DFT results

| Crystal | Symmetry | Case | Theory | Remark | Result | lab value |
|---|---|---|---|---|---|---|
| Mn2SeTe | P-6m2, no. 187 | - | PBE | - | largest spin moment on one atom 4.009 μB | - |
| SrEuAl8 | Cmmm | -4.5% biaxial strain in the (001) plane, other dimensions held | PBE | - | largest spin moment on one atom 6.517 μB; energy relative to the unstrained cell 44.95 meV/atom; mean in-plane stress, positive in tension -8.091 GPa | - |
| ScBi2FeO6 | R3, no. 146 | -0.75% uniaxial strain along [0001] | PBEsol | not the ground state | largest spin moment on one atom 3.682 μB; energy relative to the unstrained cell 0.251 meV/atom; uniaxial stress, positive in tension -0.883 GPa | - |
| Sr5Co2RuO10 | I4/mmm, no. 139 | - | r²SCAN | - | largest spin moment on one atom 2.270 μB | - |
| HfZrVSe6 | - | 2D sheet, +2% biaxial strain in its plane | HSE06 | - | largest spin moment on one atom 2.050 μB | - |
| CdCoF4 | P4/mmm, no. 123 | - | r²SCAN | - | largest spin moment on one atom 2.761 μB | - |
| NaMnO2 | P-1, no. 2 | - | HSE06 | - | largest spin moment on one atom 3.725 μB | ordered moment = 2.92 μB (for Mn, neutron powder diffraction) |
| SrSb2Cr2O8 | R-3, no. 148 | - | PBE+U | - | largest spin moment on one atom 2.940 μB | - |
| Li2MnV3O8 | R3m, no. 160 | at 2 GPa, started as R3m | PBE | - | largest spin moment on one atom 3.620 μB | - |
| MnSnTa2O8 | C2/m, no. 12 | +1.6% biaxial strain in the (100) plane | PBEsol | - | largest spin moment on one atom 4.327 μB; energy relative to the unstrained cell 2.415 meV/atom; mean in-plane stress, positive in tension 1.799 GPa | - |
| orthorhombic perovskite LaCrO3 | - | spins ferromagnetic | PBE+U | - | largest spin moment on one atom 2.768 μB | LaCrO3 (Pnma): ordered moment = 2.45 μB (for Cr, 4.2 K) |
| Nb3Fe2Ga6 | Pmmn | - | PBE | - | largest spin moment on one atom 2.060 μB | - |
| Li2V3GaO8 | P2/c, no. 13 | - | PBE+U | - | largest spin moment on one atom 1.830 μB | - |
| Cs2MnFeS4 | Imm2, no. 44 | -2% biaxial strain in the (001) plane | PBE | not the ground state | largest spin moment on one atom 2.258 μB; energy relative to the unstrained cell 2.887 meV/atom; mean in-plane stress, positive in tension -0.729 GPa | - |
| Sr3MnAlO6 | C2/c, no. 15 | - | PBE+U | - | largest spin moment on one atom 3.790 μB | - |
| Eu5NiPb3 | P63/mcm | - | PBE+U | - | largest spin moment on one atom 6.760 μB | - |
| TaV3O8 | Cmmm | -0.8% biaxial strain in the (100) plane | PBE | - | largest spin moment on one atom 1.339 μB | - |
| PrBiTe2Cl2 | P4mm, no. 99 | - | PBEsol | - | largest spin moment on one atom 2.038 μB | - |
| V3Cu3B | Fd-3m, no. 227 | - | PBE | - | largest spin moment on one atom 0.000 μB | - |
| NiPO4 | P3_121, no. 152 | - | PBE | - | largest spin moment on one atom 1.886 μB | - |
| Ni6ZnO8 | P-1 | - | PBE+U | - | largest spin moment on one atom 1.730 μB | - |
| Ag2Cr2MnO7 | P-42_1m, no. 113 | - | r²SCAN | - | largest spin moment on one atom 4.310 μB | - |
| LiMn2InTe4 | I-42m, no. 121 | - | PBEsol+U | - | largest spin moment on one atom 4.478 μB | - |
| YCr6Ge6 | P6/mmm, no. 191 | - | PBE | - | largest spin moment on one atom 0.000 μB | - |